DFT results

Crystal & Space group & System & Method & Remark & Magnetization M [Bohr magnetons per atom] & experiment \\
\hline
L10 NiPt & P4/mmm, no. 123 & spins alternating (100) planes & DFT-r2SCAN & - & 0.0 & Ni0.5Pt0.5 (alloy, Fm-3m): saturation moment per atom = 0.22 μB (average moment per atom) \\
CrMoC2 & R-3m & - & rSCAN & - & 0.5 & - \\
NaLiMn2S4 & Pmm2 & +1% biaxial strain in the (001) plane & DFT-PBE & not the ground state & 1.0 & - \\
Na$_{2}$MnTlF$_{7}$ & Ima2, no. 46 & - & DFT-r2SCAN & - & 0.0 & - \\
CoCuAl$_{2}$ & P4/mmm, no. 123 & - & SCAN & - & 0.1 & - \\
Sr$_{2}$Fe$_{2}$Zn$_{5}$F$_{18}$ & P-1, no. 2 & - & PBE+U & - & 0.3 & - \\
VNbO4 & Pmma & spins alternating (010) planes & r2SCAN+rVV10 & - & 0.0 & - \\
PrBiTe2Cl2 & P4mm & - & DFT-r2SCAN & - & 0.3 & - \\
LiAlFe$_{4}$Se$_{8}$ & F-43m, no. 216 & on the lattice of LiAlCo4Se8 & DFT-r2SCAN & - & 0.7 & - \\
Na2CuFeF6 & P21/c & - & DFT-r2SCAN & - & 0.4 & - \\
MoSeO$_{4}$ & P2/m, no. 10 & at 7.5 GPa & DFT-PBE & - & 0.0 & - \\
PdCo3 & R-3m & -1.5% biaxial strain in the (0001) plane & DFT-PBEsol & - & 1.3 & - \\
CsCl-type CoFe & - & +1.6% uniaxial strain along [001] & DFT-PBE & - & 2.3 & unstrained CoFe (CuZn type, Pm-3m): saturation moment per atom = 2.35 μB (0 K, ordered state) \\
B2 TmCd & - & - & DFT-r2SCAN & - & 0.8 & - \\
HfZrV2S8 & P2/m & spins alternating (001) planes & PBE+D3(BJ) & - & 0.0 & - \\
Ti4MnBi2 & I4/mcm & - & DFT-PBE & - & 0.1 & - \\